Computed values

1. zinc blende Si0.5Ge0.5: MACE-MPA-0 (machine-learned potential) shear modulus (Hill average) 42.90 GPa, Young's modulus (Hill average) 108.2 GPa, energy relative to the Pmna structure 23.91 meV/atom
2. tetragonal Al2Ca in I4/mmm: PET-OMAD-S (machine-learned potential) shear modulus (Hill average) 19.63 GPa, Young's modulus (Hill average) 51.28 GPa, elastic constant C11 52.93 GPa, elastic constant C12 32.58 GPa, elastic constant C13 41.10 GPa, elastic constant C33 73.75 GPa [measured: Al2Ca (Fd-3m): Young's modulus 85.5 GPa (nanoindentation)]
3. trigonal AlCuPt in P3m1: EAM (force field) (remark: doubtful: it relaxed to a cell whose proportions differ from the given one's by over 8%) shear modulus (Hill average) 45.95 GPa, Young's modulus (Hill average) 124.9 GPa, elastic constant C11 236.1 GPa, elastic constant C12 129.9 GPa, elastic constant C13 96.81 GPa, elastic constant C33 214.8 GPa
4. Ti2NbVN4 in C2/m: MACE-MPA-0 (machine-learned potential) shear modulus (Hill average) 129.3 GPa, Young's modulus (Hill average) 328.6 GPa, Poisson's ratio (Hill average) 0.271, longitudinal speed of sound in a polycrystal 8.038 km/s, transverse speed of sound in a polycrystal 4.508 km/s, elastic Debye temperature 701.7 K
5. rhombohedral C5SiN8 in R-3m: PET-OMat-S (machine-learned potential) shear modulus (Hill average) 153.7 GPa, Young's modulus (Hill average) 382.5 GPa, elastic constant C11 692.9 GPa, elastic constant C12 274.2 GPa, elastic constant C13 50.49 GPa, elastic constant C33 340.8 GPa
6. tetragonal Ag2LiAsO4 in I-42m: SevenNet-l3i5 (machine-learned potential) shear modulus (Hill average) 10.52 GPa, Young's modulus (Hill average) 29.91 GPa, elastic constant C11 92.83 GPa, elastic constant C12 80.98 GPa, elastic constant C13 30.27 GPa, elastic constant C33 109.6 GPa
7. Cu7Ni in Fm-3m: GFN1-xTB (tight binding) shear modulus (Hill average) 18.46 GPa, Young's modulus (Hill average) 51.15 GPa, elastic constant C11 90.01 GPa, elastic constant C12 66.95 GPa, elastic constant C44 25.30 GPa, Poisson's ratio (Hill average) 0.386
8. trigonal PdRu4 in P-3m1: PET-OMat-S (machine-learned potential) shear modulus (Hill average) 128.3 GPa, Young's modulus (Hill average) 330.4 GPa, elastic constant C11 472.2 GPa, elastic constant C12 166.9 GPa, elastic constant C13 143.3 GPa, elastic constant C33 482.5 GPa
9. tetragonal In2Ru3Mn3C2 in P4mm: MACE-MPA-0 (machine-learned potential) shear modulus (Hill average) 86.49 GPa, Young's modulus (Hill average) 222.3 GPa, energy relative to the P-4m2 order 11.21 meV/atom
10. tetragonal Cu2ZrHfSi4 in P4mm: PET-OMat-S (machine-learned potential) shear modulus (Hill average) 81.26 GPa, Young's modulus (Hill average) 201.3 GPa, elastic constant C11 225.8 GPa, elastic constant C12 104.4 GPa, elastic constant C13 78.38 GPa, elastic constant C33 190.0 GPa
11. Mg7Nb in Fm-3m: MACE-MPA-0 (machine-learned potential) shear modulus (Hill average) 21.95 GPa, Young's modulus (Hill average) 57.25 GPa, elastic constant C11 58.83 GPa, elastic constant C12 43.70 GPa, elastic constant C44 43.15 GPa, Poisson's ratio (Hill average) 0.304
12. Nb3NiSi4 in Pm: MACE-MPA-0 (machine-learned potential) shear modulus (Hill average) 72.40 GPa, Young's modulus (Hill average) 193.4 GPa
13. tetragonal NiCo5Fe4 in P4/mmm: EAM (force field) shear modulus (Hill average) 59.64 GPa, Young's modulus (Hill average) 161.1 GPa, elastic constant C11 203.2 GPa, elastic constant C12 167.7 GPa, elastic constant C13 167.4 GPa, elastic constant C33 202.4 GPa
14. cubic CdAu in Pm-3m, lattice fixed to that of AuZn: PET-OMat-S (machine-learned potential) shear modulus (Hill average) 36.02 GPa, Young's modulus (Hill average) 102.9 GPa, elastic constant C11 242.4 GPa, elastic constant C12 234.9 GPa, elastic constant C44 102.7 GPa, Poisson's ratio (Hill average) 0.428 [measured: unstrained CdAu (bcc, ordered, Pm-3m): C11 90.3 GPa (single crystal), C12 82.9 GPa (single crystal), C44 43.9 GPa (single crystal)]
15. MgO in Fm-3m: GGA-PBE shear modulus (Hill average) 118.0 GPa, Young's modulus (Hill average) 280.5 GPa, energy relative to the wurtzite structure -69.88 meV/atom, Poisson's ratio (Hill average) 0.189, longitudinal speed of sound in a polycrystal 9.399 km/s [measured: shear modulus 130 GPa (periclase, 298 K), Young's modulus 320 GPa (cubic), Poisson's ratio 0.183 (rock salt, 300 K, Hill average from single-crystal constants, ultrasonic pulse), longitudinal speed of sound 9.708 km/s (rock salt, 298 K, Hill average from single-crystal constants, ultrasonic pulse)]
16. L21 SnMgNi2: SevenNet-l3i5 (machine-learned potential) shear modulus (Hill average) 22.04 GPa, Young's modulus (Hill average) 62.18 GPa, elastic constant C11 123.3 GPa, elastic constant C12 112.1 GPa, elastic constant C44 49.78 GPa, Poisson's ratio (Hill average) 0.410
17. α-beryllium dichloride in Ibam: PET-OMAD-S+D3(BJ) (machine-learned potential) shear modulus (Hill average) 6.87 GPa, Young's modulus (Hill average) 17.52 GPa, Poisson's ratio (Hill average) 0.275
18. AuNi in P4/mmm: EAM (force field) (remark: doubtful: it relaxed to a cell whose proportions differ from the given one's by over 8%) shear modulus (Hill average) 36.60 GPa, Young's modulus (Hill average) 101.1 GPa, elastic constant C11 199.8 GPa, elastic constant C12 109.4 GPa, elastic constant C13 133.9 GPa, elastic constant C33 143.2 GPa [measured: AuNi (alloy, Fm-3m): Young's modulus 101 GPa (compression test)]
19. orthorhombic PdPtMn2 in Pmmm: PET-OMat-S (machine-learned potential) (remark: doubtful: it relaxed to a cell whose proportions differ from the given one's by over 8%) shear modulus (Hill average) 50.68 GPa, Young's modulus (Hill average) 133.4 GPa
20. tetragonal Al5In2P7 in I-4m2: SevenNet-l3i5 (machine-learned potential) shear modulus (Hill average) 38.34 GPa, Young's modulus (Hill average) 97.69 GPa, elastic constant C11 133.5 GPa, elastic constant C12 27.33 GPa, elastic constant C13 54.79 GPa, elastic constant C33 107.7 GPa
21. tetragonal HfAl2SrO6 in P4/mmm: MACE-MPA-0 (machine-learned potential) shear modulus (Hill average) 107.4 GPa, Young's modulus (Hill average) 269.6 GPa, elastic constant C11 298.8 GPa, elastic constant C12 146.0 GPa, elastic constant C13 104.0 GPa, elastic constant C33 350.0 GPa
22. trigonal MoMnPAs in P3m1: MACE-MPA-0 (machine-learned potential) (remark: not the ground state) shear modulus (Hill average) 100.4 GPa, Young's modulus (Hill average) 248.7 GPa, elastic constant C11 229.2 GPa, elastic constant C12 93.11 GPa, elastic constant C13 129.3 GPa, elastic constant C33 289.9 GPa
23. rhombohedral Na2HCl in R-3m: SevenNet-l3i5 (machine-learned potential) shear modulus (Hill average) 12.14 GPa, Young's modulus (Hill average) 30.91 GPa, elastic constant C11 45.37 GPa, elastic constant C12 20.30 GPa, elastic constant C13 12.78 GPa, elastic constant C33 29.10 GPa
24. orthorhombic Mn2Zn2N in Cmmm: PET-OMat-S (machine-learned potential) (remark: doubtful: it relaxed to a cell whose proportions differ from the given one's by over 8%) shear modulus (Hill average) 38.23 GPa, Young's modulus (Hill average) 100.6 GPa, highest zone-centre vibration of the computed cell 602.4 cm⁻¹, Poisson's ratio (Hill average) 0.316, longitudinal speed of sound in a polycrystal 4.661 km/s, transverse speed of sound in a polycrystal 2.417 km/s